Computed values

## NaCl-type sodium bromide
GW (G0W0 from PBE) results
calculated E_gap: 6.82 eV
observed: band gap 7.5 eV (NaCl structure)

## zinc blende boron phosphide in #216, uniaxial strain ∥ [111]: -3%
PBEsol results
cell volume per atom: 11.3 Å3/atom
observed: unstrained BP (F-43m): volume 11.77 Å³/atom (diffraction)

## SrAlSi in #187
PBE results
cell volume per atom: 24.9 Å3/atom

## AgCuI2 in #140
PET-OMat-S (machine-learned potential) results
E_form: 0.12 eV/atom